compound & symmetry & system & functional & remark & result & observed \\
\hline
tetragonal SmCo2B2 & I4/mmm, #139 & - & r2SCAN+rVV10 & 4f moments left out & net spin moment 0.00 μB per atom & - \\
monoclinic Zr2RuGa3 & Cm, #8 & - & DFT-r2SCAN & - & volume per atom 17.4 Å³ per atom & - \\
Gd2Te3 & Pnma & (100) surface & DFT-r2SCAN & - & γ_surf 0.45 J/m^2 & - \\
monoclinic SrCu2Sn2 & C2/m, #12 & - & r2SCAN+rVV10 & - & B_0 66 GPa & - \\
tetragonal PrSbTe & P4/nmm, #129 & - & DFT-r2SCAN & 4f moments left out & net spin moment 0.00 μB per atom & - \\
Ba2CuSn3 & Fmmm & - & DFT-r2SCAN & - & formation energy -0.63 eV atom⁻¹ & - \\
TaRu2Be & Fm-3m & - & DFT-r2SCAN & - & theoretical E_g 0.00 eV & - \\
triclinic Mn5ZnGa4 & P-1, #2 & - & DFT-r2SCAN & - & maximum on-site magnetic moment 3.49 μB; μ_0M 0.00 T; absolute value of the spin polarization at E_F 0.00 %; energy advantage of parallel spin alignment over the best alternative arrangement -34 meV per magnetic atom & - \\
tetragonal ordered Ga0.2Al0.8Sb & I-4, #82 & (1 3 0) face & DFT-r2SCAN & - & γ_surf 0.73 J/m^2 & - \\
tetragonal Ce5Ga2Ge & I4/mcm, #140 & - & DFT-r2SCAN & - & volume per atom 26.9 Å³ per atom & - \\
orthorhombic CaTiO3 & Pnma & - & r2SCAN+rVV10 & - & B_0 195 GPa & bulk modulus 179 GPa \\
Sr4RuPd & C2/c & start: r²SCAN & G₀W₀@r2SCAN & - & inelastic lifetime τ of 2 eV electrons in the G0W0 approximation 3.9 fs; hot-electron inelastic mean free path at 2 eV calculated with G0W0 0.8 nm; inelastic lifetime τ of 2 eV holes in the G0W0 approximation 3.4 fs; hole IMFP at 2 eV (G0W0) 0.4 nm; hot-electron inelastic mean free path at 5 eV calculated with G0W0 0.2 nm & - \\
tetragonal HgSnAs2 & I-42d, #122 & - & HSE06 with spin-orbit coupling & - & E_inv (HSE06, negative for inverted bands) -0.77 eV & - \\
monoclinic tristrontium uranate & P21/c, #14 & - & DFT-HSE06 & - & maximum directional lattice thermal conductivity κ_lat at T = 300 K (BTE with HSE06 force constants) 1.55 W m⁻¹ K⁻¹ & - \\
hexagonal ZrNbGa & P63/mmc, #194 & - & DFT-r2SCAN & - & net spin moment 0.00 μB per atom & - \\
rhombohedral ordered MgSe0.5S0.5 & R-3m, #166 & (10-14) face & DFT-r2SCAN & - & γ_surf 0.43 J/m^2 & - \\
tetragonal CuAl3As2Te2 & P-4m2, #115 & - & DFT-HSE06 & - & volume per atom 25.2 Å³ per atom & - \\
monoclinic RbCrUO6 & P21/c, #14 & - & Boltzmann equation in r2SCAN+U & - & wave-like tunneling fraction of the lattice thermal conductivity at 300 K from the Boltzmann transport equation with r2SCAN+U 36.80 %; average phonon linewidth-to-frequency ratio at 300 K from the Boltzmann transport equation with r2SCAN+U 3.98 % & - \\
orthorhombic Sc2Al3 & Fdd2, #43 & - & DFT-r2SCAN & - & electrical resistivity of a square nanowire 8 nm wide at 300 K (r2SCAN, with any SOC correction) 49.4 μΩ·cm; Drude relaxation time at 300 K (r2SCAN, with any spin-orbit correction) 11.2 fs; phonon-limited electrical resistivity at 77 K from the Ziman formula 5.56 μΩ·cm; ħω_p (r2SCAN, incl. any SOC correction) 3.21 eV; relative increase in electron-phonon resistivity with temperature at 300 K in r²SCAN (spin-orbit correction included, if any) 0.378 % per K; resistivity along the most resistive direction divided by that along the least resistive (r²SCAN, any spin-orbit correction included) 1.72 & - \\
θ-copper dialuminide & - & - & DFT-r2SCAN & - & density 4.52 g cm⁻³; formation energy with respect to competing phases 52 meV atom⁻¹; atomization energy per atom 3.85 eV atom⁻¹; DOS at E_F 0.32 per eV per atom & density 4.35 g/cm³ \\
orthorhombic La4As3S & Cmmm, #65 & - & DFT (LDA) & - & volume per atom 26.9 Å³ per atom & - \\
tetragonal Ga2VO4 & P4122, #91 & - & r2SCAN+U & - & B_0 203 GPa & - \\
cubic thallium dodecahydro-closo-dodecaborate & Fm-3, #202 & (3 1 1) face & r2SCAN+rVV10 & - & γ_surf 0.19 J/m^2 & - \\
monoclinic lanthanum(III) molybdate & C2/c, #15 & - & DFT-HSE06 & - & theoretical minimum direct energy gap 5.10 eV & band gap 3.6 eV (crystalline La2Mo3O12 with isolated MoO4 tetrahedra, powder, diffuse reflectance) \\
tetragonal ZrTiN & I41md, #109 & - & DFT-r2SCAN & - & α_V/3 at 300 K (r2SCAN, full QHA) 5.4 ppm/°C; fraction of the positive contribution to thermal expansion canceled by modes with negative Grüneisen parameters at 300 K (r2SCAN) 1 % & - \\
cubic triiron aluminide & Fm-3m, #225 & - & Meep, on r2SCAN & - & contrast for dense lines and spaces on the mask 96.4 %; mask ΔBF between two pitches 6.8 nm & - \\
rhombohedral LaYMg6 & R-3m, #166 & - & DFT-r2SCAN & - & signed spin polarisation of the current (majority +, minority −) 0.00 %; smallest principal plasma frequency 3.86 eV; largest plasma energy ħω_p along any direction 4.05 eV; ρλ product 18.8 10⁻¹⁶ Ω m²; best-axis ρλ product 17.6 10⁻¹⁶ Ω m²; ρλ figure of merit along the least favorable axis 19.4 10⁻¹⁶ Ω m² & - \\
wurtzite cadmium(II) selenide & P63mc, #186 & - & derived from AMSET without the carriers' screening of phonons (r2SCAN's bands fitted to HSE06's, with spin-orbit coupling), and from the phonons' Boltzmann equation (r2SCAN+rVV10) & - & dimensionless figure of merit at 600 K, optimized over hole concentration, with the phonon thermal conductivity scaled from 300 K 0.219 & - \\
PrAgAs2 & Pnma & - & DFT-r2SCAN & - & volume per atom 22.3 Å³ per atom & volume 21.57 Å³/atom (diffraction) \\
orthorhombic Zn2AlO2N & Cmc21, #36 & - & DFT-r2SCAN & - & formation energy -1.70 eV atom⁻¹ & - \\
triclinic tetravanadium heptoxide & P-1, #2 & - & DFT-HSE06 & - & theoretical E_g 0.87 eV & band gap 0.15 eV \\
tetragonal CdSb2 & I4122, #98 & - & r2SCAN+rVV10 & - & max. principal κ_L (300 K, BTE, r2SCAN) 2.50 W m⁻¹ K⁻¹ & - \\